First-principles data

According to PBEsol, InGa2AlP4 (No. 8) has a static dielectric constant of 12.5.

At the r2SCAN level, InAlBAs3 (P3m1) shows a DOS within ~0.2 eV of EF of 0.038 states/eV per atom.

According to LDA+U, AgCuAsO4 (No. 82) has a magnetization M of 0.14 Bohr magnetons per atom.

According to HSE06, Ti4CuInC2 (No. 187) has a cell volume per atom of 14.0 Å^3/atom.

As measured, unstrained AlN (P63mc) has an electronic permittivity of 4.6 and a refractive index of 2.15 (infrared). According to r2SCAN, AlN (strained +3.38% in shear between [0001] and [11-20]) has a wavenumber of the lowest-lying optical phonon at the Brillouin zone centre (negative if imaginary) of 249.0 cm-1, a mean electronic dielectric constant ε∞ of 4.207 and a static refractive index n(0) averaged over directions of 2.051.

According to r²SCAN50, BaY2O4 (No. 227) has a computed Eg^dir of 8.370 eV.

According to rMS-RPBEl, Cu2AgZn (No. 123) has a ΔHf of -0.01 eV atom⁻¹.

According to r²SCAN+rVV10, Ba2Cu3AgO4 (No. 12) (-2% uniaxial deformation along [010]) has a cell volume per atom of 16.5 Å^3/atom.

According to PBEsol, MgCN2 (No. 166) (remark: without LO-TO splitting) has a highest phonon wavenumber at q = 0 (without LO–TO splitting) of 2117 cm-1.

According to r2SCAN, Pb4CdTe5 (No. 71) has a cell volume per atom of 33.5 Å^3/atom.

According to PBEsol, Ca6ZrSe8 (No. 225) (-2.25% biaxial strain parallel to (001), zero out-of-plane strain) has a computed Eg^dir of 1.406 eV.

Experimentally, unstrained TaS2 (2H, P63/mmc) has a highest zone-centre phonon of 400 cm⁻¹ (Raman spectroscopy). According to rev-vdW-DF2, 2H-TaS2 (+3% biaxial strain parallel to (0001), zero out-of-plane strain) (remark: without LO-TO splitting) has a highest phonon wavenumber at q = 0 (without LO–TO splitting) of 390 cm-1.

At the PBEsol level, Pb4Hg2Se3Te3 (No. 8) (remark: without LO-TO splitting) shows a highest phonon wavenumber at q = 0 (without LO–TO splitting) of 140 cm-1.

At the PBEsol level, InTeS (No. 63) (at 1.5 GPa) (remark: without LO-TO splitting) shows a highest phonon wavenumber at q = 0 (without LO–TO splitting) of 246 cm-1.

In the lab, SrCu2O3 (Cmmm) shows a = 3.931, b = 11.563, c = 3.493 Å (powder, diffraction, on the paper's own axes). According to r2SCAN, SrCu2O3 (Cmmm) has a unit-cell parameter a of 3.927 Å, a unit-cell parameter b of 11.48 Å, a unit-cell edge length c of 3.512 Å, a density of 5.512 g/cc and an average nearest-neighbour interatomic distance of 2.013 Å.

At the WC level, ordered Mg0.5Zn0.5Se (No. 8) shows a cell volume per atom of 25.0 Å^3/atom.